First-principles data

- Cr3TeBr7 [P3m1, no. 156]: r²SCAN+U volume per atom 28.5 A^3/atom
- ScMn2FeIr4 [Cmmm, no. 65]: DFT-r2SCAN volume per atom 14.5 A^3/atom
- BeHF [Pna21]: r²SCANh volume per atom 10.2 A^3/atom
- LaVOTe2 [C2/m]: DFT-r2SCAN volume per atom 23.1 A^3/atom
- FrCsSe2 [P6_3/mmc, no. 194]: DFT-r2SCAN volume per atom 45.1 A^3/atom
- GdRhIn [P-62m, no. 189]: DFT-r2SCAN volume per atom 21.4 A^3/atom; vs measured: volume 21.29 Å³/atom (diffraction)
- RbCu2Br3 [Cmcm, no. 63]: DFT-r2SCAN volume per atom 28.5 A^3/atom
- MnNi6Ge [P4/mmm, no. 123]: r²SCAN+rVV10 volume per atom 11.0 A^3/atom
- TaMnCo2B6 [Amm2, no. 38], without spin polarization: DFT-r2SCAN volume per atom 8.1 A^3/atom
- Mn3Co6Ge2As [P-3m1, no. 164]: DFT-r2SCAN volume per atom 11.6 A^3/atom
- MnSi2P4 [Cm, no. 8]: DFT-PBE volume per atom 15.9 A^3/atom
- Ni3Ge [I4/mmm]: DFT-PBE volume per atom 11.5 A^3/atom
- LaCuTc2O6 [R32, no. 155]: r²SCAN+rVV10 volume per atom 11.6 A^3/atom
- Yb2ZrS4 [Cmmm, no. 65]: DFT-r2SCAN volume per atom 23.4 A^3/atom
- U2NiSb4 [P-4m2, no. 115]: r²SCAN+rVV10 volume per atom 24.7 A^3/atom
- GeSiO4 [P3121]: DFT-PBE volume per atom 13.8 A^3/atom
- CsKSnI6 [I-4]: r²SCAN+rVV10 volume per atom 42.3 A^3/atom
- SrOs2O6 [P-31m]: DFT-HSE06 volume per atom 14.0 A^3/atom
- Bi2CoMnO6 [P2_1/c, no. 14]: DFT-r2SCAN volume per atom 11.7 A^3/atom
- scheelite-type CaMoO4 [I4_1/a, no. 88]: r²SCANh volume per atom 12.9 A^3/atom; vs measured: volume 12.98 Å³/atom (diffraction)
- CdHfF6 [Fm-3m, no. 225]: r²SCAN+U volume per atom 18.8 A^3/atom
- Zr5Sb3P [P6_3/mcm, no. 193]: DFT-r2SCAN volume per atom 21.0 A^3/atom
- HfNbGe [I4/mmm, no. 139]: DFT-r2SCAN volume per atom 18.2 A^3/atom
- LaTiO3Cl [C2/m, no. 12]: r²SCANh volume per atom 16.5 A^3/atom
- KAlO2 [P212121]: DFT-r2SCAN volume per atom 14.3 A^3/atom; vs measured: KAlO2 (Pbca): volume 14.35 Å³/atom (300 K, diffraction)
- Cs2Pd3Se4 [Fmmm, no. 69]: r²SCAN+rVV10 volume per atom 28.2 A^3/atom
- Li2BaTiO4 [I-42m]: DFT-HSE06 volume per atom 13.3 A^3/atom
- Ag2Se [I4_132, no. 214]: DFT-PBE volume per atom 115.2 A^3/atom; vs measured: Ag2Se (P212121): volume 19.86 Å³/atom (290 K, diffraction)
- CaNb2O4 [Pnnm, no. 58]: DFT-r2SCAN volume per atom 12.6 A^3/atom; vs measured: CaNb2O4 (Pbcm): volume 12.55 Å³/atom (diffraction)
- Rb2AuTl [Cmcm]: DFT-HSE06 volume per atom 43.3 A^3/atom
- cubic CdF2: DFT-HSE06 volume per atom 13.2 A^3/atom; vs measured: volume 13.03 Å³/atom (diffraction)
- CsMgTaO4 [I-4, no. 82]: DFT-r2SCAN volume per atom 22.1 A^3/atom